Relaxed structures from a DFT study of P on O's site in SrBi2Ta2O9 (Cmc21)

They can include metastable forms and reference structures, such as a clean host or a free molecule. Learned potentials proposed many of the starting structures, and made any amorphous part.

A periodic cell (Bi16O71PSr8Ta16, charge +4, atomic moments summing to 0.8 μB), relaxed in r2SCAN with forces of up to 0.26 eV/Å left:
112
Lattice="0 0 -11.1166 0 11.1055 -5.5583 12.5713 -2.7764 0" pbc="T T T"
O 10.425 8.355 -15.433
O 1.968 8.505 -15.312
O 6.107 8.456 -15.125
O 8.61 4.511 -14.131
O 0.015 6.842 -14.135
O 3.993 6.841 -14.127
Ta 10.461 4.169 -14.021
Ta 2.071 6.933 -14.008
Sr 12.538 6.854 -13.939
Bi 5.101 4.263 -13.776
Bi 7.743 6.747 -13.425
Bi 4.842 8.981 -13.159
O 10.572 2.767 -12.661
O 1.893 5.476 -12.728
O 10.843 5.521 -12.65
O 10.49 8.302 -12.678
O 1.68 2.72 -12.587
O 6.418 2.839 -12.551
O 1.894 8.265 -12.562
O 6.343 5.457 -12.388
O 6.615 8.138 -12.116
O 3.948 3.988 -11.515
O 8.553 1.141 -11.42
O 8.662 6.478 -11.368
Sr 12.443 -1.304 -11.29
Bi 4.892 1.965 -11.346
Ta 2.03 4.157 -11.278
O 12.566 7.149 -11.306
Ta 10.392 1.398 -11.213
Sr 12.563 4.135 -11.228
Ta 10.508 6.927 -11.219
Ta 2.11 9.7 -11.157
O 12.557 1.531 -11.147
Bi 7.324 -1.358 -10.983
O 3.96 9.435 -10.879
O 3.812 -0.805 -10.778
Bi 7.532 4.254 -10.838
Bi 5.015 7.016 -10.603
O 2.102 5.611 -9.959
O 10.431 2.836 -9.865
O 10.887 5.573 -9.851
O 10.435 8.329 -9.856
O 10.744 0.003 -9.842
O 5.942 0.142 -9.849
O 1.897 2.766 -9.814
O 6.084 2.944 -9.761
O 1.648 8.388 -9.785
O 6.291 5.609 -9.52
O 6.326 8.413 -9.513
P 4.499 -0.321 -9.445
O 3.791 1.04 -9.077
O 0.145 1.027 -8.69
O 3.964 7.233 -8.598
Ta 10.29 -1.37 -8.46
Sr 12.51 1.443 -8.47
O 0.02 6.734 -8.458
Ta 2.073 6.889 -8.514
Sr 12.527 7.019 -8.505
O 8.492 -1.075 -8.411
Ta 10.454 4.226 -8.437
O 8.622 4.636 -8.437
Ta 1.931 1.449 -8.339
Bi 5.053 9.674 -8.28
Bi 5.092 4.112 -8.049
Bi 7.571 6.797 -7.996
Bi 7.45 1.144 -7.916
O 2.167 -0.108 -7.196
O 2.067 5.452 -7.175
O 10.901 -0.061 -7.124
O 10.503 2.788 -7.106
O 10.938 5.605 -7.05
O 10.584 8.313 -7.06
O 1.715 2.697 -7.01
O 1.82 8.26 -6.989
O 6.166 -0.235 -6.859
O 6.232 2.678 -6.884
O 6.268 5.488 -6.801
O 6.204 8.328 -6.75
O 8.578 1.068 -5.988
O 8.559 6.648 -5.794
Ta 1.959 9.645 -5.778
Ta 10.47 1.362 -5.717
O 12.518 1.54 -5.726
O 3.957 3.853 -5.684
Sr 12.512 4.077 -5.68
Ta 10.378 6.929 -5.653
Sr 12.493 -1.384 -5.561
Ta 2.11 4.205 -5.648
O 0.152 10.05 -5.474
Bi 7.516 -1.272 -5.343
Bi 7.587 4.251 -5.268
Bi 4.946 1.598 -5.165
Bi 5.046 6.967 -5.179
O 1.98 0.099 -4.36
O 1.984 5.671 -4.427
O 10.68 -0.002 -4.316
O 10.459 2.77 -4.34
O 10.827 5.578 -4.326
O 1.712 2.864 -4.248
O 6.222 0.039 -4.057
O 6.319 2.873 -4.117
O 6.346 5.621 -4.08
O 12.523 -1.527 -2.953
O 3.954 1.721 -2.997
Ta 10.404 -1.364 -2.865
Sr 12.509 1.403 -2.905
Ta 2.065 1.45 -2.913
O 8.554 -1.079 -2.781
Bi 7.628 1.169 -2.49
O 2.03 -0.024 -1.545
O 10.803 0.031 -1.519
O 6.242 -0.049 -1.361

A periodic cell (Bi16O71PSr8Ta16, charge +7), relaxed in r2SCAN with forces of up to 0.17 eV/Å left:
112
Lattice="0 0 -11.1166 0 11.1055 -5.5583 12.5713 -2.7764 0" pbc="T T T"
P 1.887 9.843 -15.978
O 10.798 8.325 -15.29
O 6.231 8.44 -15.159
O 1.764 8.705 -14.982
O 3.926 7.218 -14.082
O 8.513 4.462 -14.01
O 0.005 6.795 -14.015
Ta 10.344 4.172 -13.935
Sr 12.369 6.828 -13.757
Ta 2.074 6.895 -13.847
Bi 4.981 4.017 -13.568
Bi 7.483 6.829 -13.559
Bi 5.019 9.678 -13.59
O 2.083 5.28 -12.84
O 10.51 2.743 -12.587
O 10.648 8.329 -12.588
O 1.736 2.588 -12.522
O 10.697 5.513 -12.543
O 1.765 8.11 -12.352
O 6.286 8.344 -12.388
O 6.356 2.806 -12.315
O 6.178 5.601 -12.27
O 3.926 9.522 -11.412
Sr 12.53 -1.435 -11.279
O 8.606 1.103 -11.336
O 3.938 3.741 -11.278
O 8.52 6.74 -11.328
Ta 2.083 4.015 -11.246
Sr 12.392 4.134 -11.227
Ta 2.073 9.787 -11.214
Ta 10.449 1.36 -11.138
O 0.017 4.333 -11.133
Ta 10.359 6.939 -11.128
O 12.552 7.017 -11.1
Bi 7.449 -1.26 -10.878
Bi 5.087 1.622 -10.887
Bi 5.074 7.179 -10.92
Bi 7.445 4.422 -10.76
O 2.257 5.75 -10.22
O 10.802 -0.093 -9.771
O 2.12 0.136 -9.832
O 10.403 2.763 -9.768
O 10.667 5.543 -9.778
O 10.414 8.327 -9.756
O 1.72 2.757 -9.69
O 6.415 8.448 -9.651
O 6.243 0.106 -9.622
O 6.246 2.913 -9.542
O 6.191 5.729 -9.506
O 1.968 8.755 -9.44
O 0.048 6.682 -8.699
Ta 1.942 6.617 -8.601
Ta 10.228 -1.395 -8.379
Sr 12.415 1.353 -8.389
Ta 10.282 4.189 -8.372
O 8.474 4.443 -8.372
Sr 12.345 6.993 -8.429
O 8.435 -1.256 -8.342
Ta 2.315 1.489 -8.273
Bi 5.509 9.887 -8.335
O 4.097 1.696 -8.151
O 3.768 7.477 -8.193
Bi 7.442 1.393 -8.089
Bi 7.423 6.916 -8.007
Bi 5.042 4.139 -7.946
Ta 2.819 9.068 -7.565
O 2.08 5.213 -7.395
O 1.77 -0.11 -7.267
O 10.877 -0.104 -7.078
O 1.573 2.616 -6.958
O 10.539 2.783 -7.044
O 10.788 5.578 -6.968
O 1.46 7.981 -7.022
O 10.636 8.322 -6.948
O 6.267 -0.007 -6.845
O 6.335 2.823 -6.757
O 6.285 8.474 -6.834
O 6.21 5.605 -6.708
O 8.619 1.032 -5.886
O 12.533 1.614 -5.704
O 3.882 3.793 -5.746
O 3.202 9.516 -5.66
Ta 10.45 1.382 -5.624
Ta 2.033 4.229 -5.612
O 8.512 6.861 -5.556
Ta 10.311 6.943 -5.571
O 0.547 9.94 -5.595
Sr 12.464 -1.437 -5.527
Bi 7.635 -1.105 -5.508
Sr 12.43 4.161 -5.505
Bi 4.987 1.685 -5.239
Bi 7.475 4.326 -5.209
Bi 4.967 7.024 -5.067
O 2.147 0.356 -4.661
O 2.064 5.826 -4.536
O 10.415 2.769 -4.257
O 10.734 -0.002 -4.243
O 1.662 3.007 -4.185
O 10.773 5.578 -4.227
O 6.483 0.16 -4.08
O 6.294 2.916 -3.999
O 6.19 5.628 -3.955
Ta 2.08 1.48 -3.022
O 3.956 1.861 -3.014
O 0.029 1.2 -2.937
Ta 10.377 -1.342 -2.794
Sr 12.463 1.418 -2.814
O 8.564 -1.041 -2.694
Bi 7.72 1.41 -2.362
O 2.192 -0.258 -2.124
O 10.867 -0.002 -1.446
O 6.329 0.106 -1.271

A periodic cell (Bi16O71PSr8Ta16, charge +6, atomic moments summing to 0.8 μB), relaxed in r2SCAN with forces of up to 0.17 eV/Å left:
112
Lattice="0 0 -11.1166 0 11.1055 -5.5583 12.5713 -2.7764 0" pbc="T T T"
O 3.84 10.227 -16.352
O 10.434 8.363 -15.432
O 1.947 8.557 -15.29
O 6.19 8.436 -15.147
O 0.019 6.813 -14.171
O 8.604 4.531 -14.094
Ta 10.45 4.176 -14.012
Sr 12.501 6.886 -13.951
Ta 2.054 6.965 -13.975
O 3.991 7.066 -13.969
Bi 5.099 4.236 -13.78
Bi 7.709 6.705 -13.472
Bi 4.926 9.059 -13.181
O 1.925 5.46 -12.758
O 10.586 2.765 -12.659
O 10.52 8.306 -12.677
O 1.687 2.715 -12.594
O 6.405 2.83 -12.562
O 10.851 5.526 -12.64
O 1.743 8.258 -12.563
O 6.335 5.44 -12.382
O 6.512 8.118 -12.129
O 3.946 3.968 -11.52
O 8.545 1.143 -11.418
O 8.629 6.528 -11.363
Sr 12.435 -1.314 -11.288
Bi 4.891 1.989 -11.343
Ta 2.024 4.146 -11.286
O 0.012 9.947 -11.262
Ta 10.374 1.395 -11.21
Sr 12.517 4.128 -11.207
Ta 10.464 6.933 -11.223
Ta 2.048 9.701 -11.179
O 0.011 4.296 -11.146
O 3.938 9.296 -11.146
Bi 7.384 -1.39 -10.985
Bi 7.528 4.252 -10.834
Bi 4.991 6.977 -10.613
O 2.121 5.632 -9.995
O 10.44 2.831 -9.867
O 10.853 5.576 -9.854
O 10.438 8.335 -9.861
O 10.74 0.007 -9.842
O 5.96 0.084 -9.807
O 1.941 2.744 -9.833
O 6.089 2.929 -9.761
O 1.695 8.4 -9.778
P 4.505 -0.307 -9.523
O 6.295 5.59 -9.504
O 6.301 8.396 -9.521
O 3.782 0.983 -9.067
O 0.141 1.067 -8.691
O 3.955 7.218 -8.578
Ta 10.287 -1.362 -8.451
Sr 12.481 1.446 -8.458
O 0.028 6.747 -8.482
Ta 2.08 6.861 -8.521
Sr 12.494 6.998 -8.505
O 8.49 -1.07 -8.41
Ta 10.434 4.225 -8.433
O 8.602 4.609 -8.423
Ta 1.922 1.464 -8.323
Bi 5.085 9.66 -8.227
Bi 5.097 4.118 -8.051
Bi 7.568 6.787 -8.013
Bi 7.494 1.164 -7.886
O 2.134 -0.136 -7.244
O 2.065 5.419 -7.209
O 10.899 -0.05 -7.113
O 10.518 2.777 -7.109
O 10.91 5.598 -7.051
O 10.578 8.313 -7.066
O 1.713 2.7 -6.993
O 1.807 8.236 -6.987
O 6.264 2.711 -6.863
O 6.192 -0.187 -6.824
O 6.254 5.51 -6.782
O 6.219 8.317 -6.75
O 8.581 1.067 -5.946
O 8.54 6.672 -5.786
Ta 1.941 9.617 -5.788
Ta 10.469 1.367 -5.696
O 12.541 1.568 -5.683
O 3.951 3.836 -5.698
Sr 12.481 4.086 -5.675
Sr 12.478 -1.374 -5.556
Ta 2.122 4.23 -5.612
Ta 10.357 6.933 -5.649
O 0.14 10.038 -5.513
Bi 7.508 -1.275 -5.293
Bi 7.572 4.246 -5.288
Bi 4.958 1.603 -5.171
Bi 5.087 6.988 -5.204
O 2.106 5.74 -4.454
O 2.094 0.1 -4.385
O 10.703 0.001 -4.306
O 10.435 2.781 -4.335
O 10.813 5.582 -4.321
O 1.728 2.88 -4.24
O 6.32 2.877 -4.11
O 6.336 5.618 -4.066
O 6.213 0.027 -4.042
O 12.558 -1.559 -2.968
O 3.958 1.754 -2.975
Ta 10.398 -1.368 -2.864
Ta 2.079 1.438 -2.908
Sr 12.488 1.401 -2.896
O 8.55 -1.093 -2.83
Bi 7.62 1.174 -2.49
O 2.075 -0.019 -1.52
O 10.802 0.022 -1.52
O 6.266 -0.072 -1.341

A periodic cell (Bi16O71PSr8Ta16, charge -1), relaxed in r2SCAN with forces of up to 0.30 eV/Å left:
112
Lattice="0 0 -11.1166 0 11.1055 -5.5583 12.5713 -2.7764 0" pbc="T T T"
O 10.106 8.4 -15.545
O 1.767 8.379 -15.393
O 6.275 8.425 -15.151
O 12.566 3.978 -14.082
O 8.606 4.507 -14.073
O 3.98 7.239 -14.074
Ta 10.448 4.14 -14.004
Ta 2.131 6.915 -14.005
Sr 0.005 9.463 -13.972
Bi 5.05 4.047 -13.559
Bi 7.563 6.764 -13.537
Bi 5.019 9.507 -13.524
O 2.03 5.452 -12.753
O 10.519 2.677 -12.749
O 10.113 8.173 -12.739
O 1.753 2.725 -12.598
O 10.839 5.467 -12.588
O 1.737 8.239 -12.592
O 6.31 2.719 -12.38
O 6.306 5.468 -12.348
O 6.315 8.234 -12.336
O 8.54 1.106 -11.393
O 4.017 3.914 -11.406
O 0.015 10.016 -11.417
Sr 12.566 -1.335 -11.322
Ta 10.397 1.365 -11.191
O 12.563 1.503 -11.18
Ta 2.153 4.144 -11.192
O 8.624 6.506 -11.21
Sr 0.001 6.862 -11.205
Ta 10.471 6.919 -11.226
O 3.958 9.232 -11.23
Ta 2.116 9.691 -11.225
Bi 7.48 -1.193 -10.785
Bi 5.025 1.619 -10.788
Bi 7.598 4.366 -10.766
Bi 5.02 7.115 -10.753
O 2.493 0.065 -9.983
O 10.429 2.903 -9.992
O 2.121 5.677 -9.992
O 10.525 8.414 -9.964
O 10.564 0.084 -9.798
O 2.009 2.857 -9.806
O 10.945 5.623 -9.826
O 1.641 8.397 -9.821
O 6.192 0.121 -9.607
O 6.347 2.903 -9.581
O 6.287 5.63 -9.55
O 6.306 8.419 -9.578
O 8.661 4.594 -8.553
O 3.929 7.323 -8.559
O 8.349 -0.983 -8.532
P 0.007 1.11 -8.49
O 4.203 1.829 -8.531
O -0.001 6.634 -8.54
Ta 10.207 -1.447 -8.416
Ta 2.358 1.323 -8.409
Sr 12.569 1.321 -8.429
Ta 10.508 4.193 -8.442
Ta 2.072 6.967 -8.442
Sr 0.007 9.781 -8.41
Bi 7.463 1.209 -8.027
Bi 5.066 4.025 -8.037
Bi 7.586 6.777 -8.015
Bi 5.012 9.536 -8.009
O 2.491 -0.165 -7.179
O 10.444 2.7 -7.179
O 2.111 5.469 -7.182
O 10.511 8.249 -7.186
O 10.949 5.502 -7.058
O 1.637 8.274 -7.058
O 10.55 -0.097 -6.997
O 2.027 2.676 -6.983
O 6.194 -0.054 -6.781
O 6.311 2.753 -6.775
O 6.301 5.491 -6.796
O 6.315 8.243 -6.806
O 8.645 6.489 -5.891
O 3.944 9.242 -5.889
O 12.563 1.497 -5.828
O 8.527 1.128 -5.651
Ta 10.389 1.363 -5.687
Ta 2.169 4.142 -5.682
Ta 10.461 6.944 -5.656
Ta 2.134 9.718 -5.654
Sr 0 1.466 -5.578
O 4.033 3.944 -5.628
Sr 0.001 6.866 -5.64
O 0.011 10.023 -5.61
Bi 7.553 4.323 -5.254
Bi 5.065 7.08 -5.26
Bi 7.498 -1.18 -5.208
Bi 5.028 1.617 -5.214
O 2.084 0.084 -4.404
O 10.509 2.861 -4.405
O 2.033 5.639 -4.404
O 10.816 5.603 -4.281
O 10.826 0.079 -4.249
O 1.734 2.856 -4.249
O 6.218 0.1 -4.022
O 6.322 2.874 -4.007
O 6.333 5.664 -4.027
O 8.591 -1.073 -3.008
O 3.969 1.761 -2.988
Ta 10.442 -1.361 -2.897
O 0.005 1.214 -2.931
Ta 2.125 1.419 -2.892
Sr 12.567 1.402 -2.857
Bi 7.505 1.255 -2.447
O 2.082 -0.082 -1.625
O 10.804 -0.052 -1.487
O 6.219 -0.063 -1.255

A periodic cell (Bi16O71PSr8Ta16, charge +1), relaxed in r2SCAN with forces of up to 0.15 eV/Å left:
112
Lattice="0 0 -11.1166 0 11.1055 -5.5583 12.5713 -2.7764 0" pbc="T T T"
O 1.787 8.363 -15.397
O 10.633 8.404 -15.335
O 6.263 8.433 -15.166
O 0.04 6.728 -14.131
Ta 10.477 4.182 -13.98
O 8.636 4.524 -14.042
Ta 2.114 6.941 -13.964
O 3.975 7.264 -14.043
Sr 0.034 9.581 -13.974
Bi 5.035 4.089 -13.588
Bi 7.577 6.752 -13.552
Bi 5.01 9.483 -13.511
O 2.024 5.42 -12.782
O 10.612 2.766 -12.654
O 1.754 2.713 -12.617
O 10.897 5.534 -12.61
O 1.712 8.221 -12.581
O 10.183 8.301 -12.609
O 6.309 2.722 -12.442
O 6.305 5.477 -12.347
O 6.326 8.23 -12.324
O 4.037 3.954 -11.467
O 8.532 1.178 -11.444
O 0.018 10.005 -11.368
Sr 12.54 -1.32 -11.296
O 8.636 6.482 -11.262
O 3.967 9.241 -11.255
Ta 10.367 1.379 -11.197
Ta 2.173 4.115 -11.206
Sr 12.558 4.082 -11.192
Ta 10.473 6.93 -11.215
Ta 2.126 9.697 -11.215
O 0.025 4.222 -11.116
Bi 5.113 1.612 -10.946
Bi 7.445 -1.229 -10.834
Bi 7.611 4.374 -10.765
Bi 5.042 7.076 -10.783
O 2.565 0.005 -10.036
O 2.104 5.656 -10.011
O 2.192 2.765 -9.852
O 10.448 2.851 -9.89
O 10.49 0.054 -9.819
O 10.911 5.602 -9.826
O 1.678 8.382 -9.823
O 10.501 8.353 -9.842
O 6.21 0.125 -9.647
O 6.339 2.863 -9.601
O 6.318 5.657 -9.561
O 6.322 8.381 -9.565
Ta 2.552 1.197 -8.562
O 8.63 4.588 -8.553
O 8.351 -1.116 -8.517
Sr 12.442 1.468 -8.472
O 12.548 3.94 -8.511
Ta 2.09 6.928 -8.477
O 3.937 7.296 -8.522
Ta 10.182 -1.358 -8.366
Ta 10.474 4.223 -8.425
Sr 0.001 9.758 -8.41
P 0.144 1.357 -8.325
O 4.275 1.798 -8.242
Bi 7.405 1.257 -8.091
Bi 5.034 4.017 -8.005
Bi 7.541 6.808 -8.034
Bi 4.987 9.526 -8.039
O 1.279 2.336 -7.353
O 2.036 5.362 -7.28
O 2.449 -0.228 -7.25
O 10.457 2.78 -7.086
O 1.664 8.211 -7.053
O 10.604 -0.001 -7.028
O 10.873 5.589 -7.03
O 10.514 8.359 -7.036
O 6.219 -0.053 -6.792
O 6.365 2.786 -6.782
O 6.29 5.514 -6.768
O 6.318 8.277 -6.806
O 3.794 3.644 -5.992
O 3.972 9.198 -5.92
O 0.003 4.33 -5.777
Ta 2.003 4.202 -5.656
O 8.65 6.7 -5.667
Ta 2.132 9.635 -5.726
O 0.105 10.008 -5.661
O 8.515 1.125 -5.605
Ta 10.338 1.397 -5.633
Sr 12.523 4.148 -5.641
Ta 10.478 6.972 -5.608
Sr 12.469 -1.392 -5.454
Bi 5.027 1.588 -5.278
Bi 5.043 7.114 -5.26
Bi 7.487 -1.198 -5.232
Bi 7.543 4.338 -5.238
O 2.175 5.613 -4.454
O 2.093 0.084 -4.428
O 1.697 2.799 -4.33
O 10.494 2.837 -4.326
O 10.875 5.595 -4.27
O 10.803 0.06 -4.248
O 6.297 2.899 -4.068
O 6.214 0.07 -4.024
O 6.31 5.659 -4.003
O 3.963 1.792 -3.017
Ta 10.413 -1.357 -2.851
O 8.571 -1.062 -2.949
O 0.003 1.2 -2.896
Ta 2.137 1.404 -2.893
Sr 12.545 1.388 -2.82
Bi 7.508 1.246 -2.524
O 2.162 -0.128 -1.678
O 10.807 0.013 -1.496
O 6.2 -0.026 -1.257

A periodic cell (Bi16O71PSr8Ta16, charge +3), relaxed in r2SCAN with forces of up to 0.25 eV/Å left:
112
Lattice="0 0 -11.1166 0 11.1055 -5.5583 12.5713 -2.7764 0" pbc="T T T"
O 1.817 8.377 -15.365
O 10.355 8.3 -15.237
O 6.295 8.356 -15.178
O 8.588 4.481 -14.173
O 12.565 3.994 -14.012
Ta 10.427 4.22 -14.023
Sr 12.564 6.767 -13.974
Ta 2.155 6.997 -13.926
O 3.989 7.303 -13.902
Bi 7.476 6.78 -13.73
Bi 5.054 4.038 -13.65
Bi 5.037 9.516 -13.603
O 2.007 5.478 -12.717
O 1.764 2.78 -12.643
O 10.347 2.799 -12.551
O 10.765 5.555 -12.602
O 1.701 8.277 -12.567
O 6.364 2.733 -12.49
O 9.987 8.304 -12.453
O 6.282 5.516 -12.401
O 6.345 8.278 -12.38
Sr 0.098 1.371 -11.438
O 4.043 3.966 -11.441
O 3.947 9.386 -11.362
O 12.522 7.211 -11.343
Ta 10.52 1.479 -11.248
O 12.529 1.501 -11.158
Ta 2.214 4.148 -11.24
Sr 0.025 6.939 -11.198
Ta 2.108 9.746 -11.238
Bi 5.129 1.542 -11.099
Ta 10.416 6.864 -11.114
O 8.587 6.468 -11.031
Bi 7.54 -1.179 -10.897
Bi 5.058 7.103 -10.881
O 8.829 0.805 -10.785
Bi 7.571 4.401 -10.831
O 2.613 0.041 -10.059
O 2.059 5.636 -9.957
O 2.062 2.772 -9.863
O 10.907 5.516 -9.813
O 10.523 8.301 -9.756
O 1.711 8.418 -9.839
O 6.193 0.093 -9.716
O 10.572 2.715 -9.722
O 6.3 2.805 -9.654
O 6.249 5.632 -9.607
O 6.32 8.401 -9.634
O 11.55 -0.452 -9.359
O 8.317 -1.034 -8.593
Ta 2.497 1.244 -8.628
O 8.621 4.525 -8.553
P 12.557 -1.416 -8.46
Ta 2.118 6.979 -8.478
O 3.957 7.358 -8.54
Ta 10.459 4.202 -8.365
Sr 0.004 4.412 -8.421
O 0.012 6.81 -8.434
Sr 12.569 6.973 -8.408
Bi 7.422 1.296 -8.291
Ta 10.058 -1.499 -8.22
O 4.191 1.756 -8.163
Bi 5.007 4.033 -8.07
Bi 7.524 6.792 -8.121
Bi 5.008 9.537 -8.087
O 1 2.287 -7.527
O 2.14 -0.131 -7.295
O 2.098 5.43 -7.228
O 10.512 -0.026 -6.982
O 10.487 2.814 -6.971
O 10.848 5.604 -7.026
O 1.699 8.255 -7.04
O 10.513 8.392 -6.97
O 6.249 0.004 -6.855
O 6.35 2.792 -6.854
O 6.309 8.258 -6.877
O 6.243 5.521 -6.834
O 3.806 3.655 -6.021
O 3.992 9.248 -5.929
O 0.081 4.326 -5.772
O 8.602 6.625 -5.732
Ta 2.148 9.643 -5.72
Ta 10.335 1.379 -5.596
Sr 12.528 4.184 -5.623
Ta 2.057 4.279 -5.6
Ta 10.414 6.983 -5.616
O 0.077 9.985 -5.572
Bi 5.047 1.552 -5.495
Sr 12.481 -1.403 -5.439
O 8.528 1.187 -5.394
Bi 5.066 7.126 -5.385
Bi 7.502 -1.219 -5.3
Bi 7.535 4.318 -5.333
O 2.091 0.116 -4.423
O 2.203 5.648 -4.367
O 1.763 2.807 -4.338
O 10.834 5.561 -4.282
O 10.855 0.042 -4.224
O 10.595 2.764 -4.217
O 6.215 0.074 -4.096
O 6.298 2.827 -4.121
O 6.259 5.608 -4.078
O 8.589 -1.05 -3.02
O 0.003 1.225 -2.887
Ta 2.181 1.42 -2.905
O 3.998 1.759 -2.87
Sr 0.006 4.183 -2.864
Ta 10.423 -1.353 -2.845
Bi 7.481 1.285 -2.795
O 2.086 -0.085 -1.637
O 10.802 -0.002 -1.426
O 6.297 0.017 -1.31

A periodic cell (Bi16O71PSr8Ta16, atomic moments summing to 0.6 μB), relaxed in r2SCAN with forces of up to 0.18 eV/Å left:
112
Lattice="0 0 -11.1166 0 11.1055 -5.5583 12.5713 -2.7764 0" pbc="T T T"
O 10.208 8.402 -15.491
O 1.767 8.363 -15.397
O 6.274 8.429 -15.151
O 12.565 3.973 -14.094
O 8.602 4.498 -14.074
O 3.981 7.231 -14.078
Ta 10.442 4.135 -14.004
Ta 2.133 6.908 -14.006
Sr 0.003 9.444 -13.967
Bi 5.051 4.058 -13.569
Bi 7.553 6.767 -13.54
Bi 5.023 9.515 -13.524
O 10.538 2.681 -12.736
O 2.016 5.455 -12.742
O 10.111 8.201 -12.712
O 1.76 2.731 -12.601
O 10.831 5.471 -12.596
O 1.743 8.242 -12.602
O 6.309 2.713 -12.398
O 6.306 5.465 -12.35
O 6.307 8.229 -12.336
Sr 12.565 -1.33 -11.356
O 8.535 1.119 -11.413
O 4.026 3.924 -11.424
O 0.016 10.002 -11.421
Ta 10.384 1.36 -11.191
Ta 2.168 4.138 -11.191
O 8.619 6.509 -11.208
Sr 0 6.857 -11.208
Ta 10.464 6.915 -11.224
O 3.96 9.227 -11.229
Ta 2.12 9.684 -11.223
O 12.569 1.474 -11.148
Bi 7.444 -1.195 -10.83
Bi 5.066 1.626 -10.839
Bi 7.601 4.377 -10.766
Bi 5.022 7.111 -10.755
O 10.433 2.895 -9.981
O 2.121 5.671 -9.983
O 2.399 0.066 -9.93
O 10.533 8.395 -9.942
O 10.517 0.073 -9.79
O 2.066 2.847 -9.796
O 10.939 5.614 -9.829
O 1.646 8.389 -9.822
O 6.193 0.12 -9.627
O 6.342 2.908 -9.596
O 6.297 8.418 -9.569
O 6.297 5.64 -9.544
O 8.304 -1.01 -8.462
P 0.007 1.112 -8.504
Sr 12.569 1.358 -8.453
O 12.569 3.876 -8.527
O 8.656 4.602 -8.543
O 3.931 7.33 -8.541
Ta 10.13 -1.431 -8.406
Ta 2.449 1.337 -8.4
O 4.259 1.807 -8.44
Ta 10.499 4.193 -8.445
Ta 2.077 6.965 -8.445
Sr 0.005 9.777 -8.414
Bi 7.445 1.232 -8.027
Bi 5.087 4.055 -8.033
Bi 7.584 6.8 -8.016
Bi 5.003 9.544 -8.027
O 2.499 -0.14 -7.152
O 10.455 2.695 -7.183
O 2.095 5.463 -7.189
O 10.512 8.265 -7.161
O 1.649 8.285 -7.05
O 10.708 -0.121 -7.042
O 1.858 2.649 -7.034
O 10.934 5.514 -7.05
O 6.186 -0.046 -6.781
O 6.34 2.775 -6.776
O 6.298 5.516 -6.79
O 6.312 8.278 -6.799
O 8.637 6.546 -5.854
O 3.947 9.288 -5.857
O 12.56 1.531 -5.803
O 8.574 1.051 -5.742
Ta 10.427 1.358 -5.695
O 3.985 3.868 -5.726
Ta 2.128 4.136 -5.692
Ta 10.466 6.94 -5.654
Ta 2.125 9.712 -5.654
Sr 0 6.88 -5.642
O 0.011 10.025 -5.595
Sr 12.57 -1.359 -5.542
Bi 5.057 7.099 -5.253
Bi 7.496 -1.189 -5.224
Bi 5.034 1.617 -5.234
Bi 7.555 4.342 -5.248
O 2.076 0.063 -4.384
O 10.479 2.833 -4.403
O 2.058 5.611 -4.405
O 10.832 0.059 -4.264
O 1.728 2.835 -4.266
O 10.813 5.587 -4.285
O 6.228 0.101 -4.027
O 6.325 2.883 -4.025
O 6.318 5.669 -4.026
O 8.588 -1.069 -3.005
O 3.973 1.759 -2.997
Ta 10.435 -1.364 -2.893
O 0.006 1.215 -2.922
Ta 2.133 1.415 -2.889
Sr 12.568 1.394 -2.853
Bi 7.512 1.262 -2.474
O 2.084 -0.068 -1.602
O 10.803 -0.043 -1.491
O 6.214 -0.044 -1.263
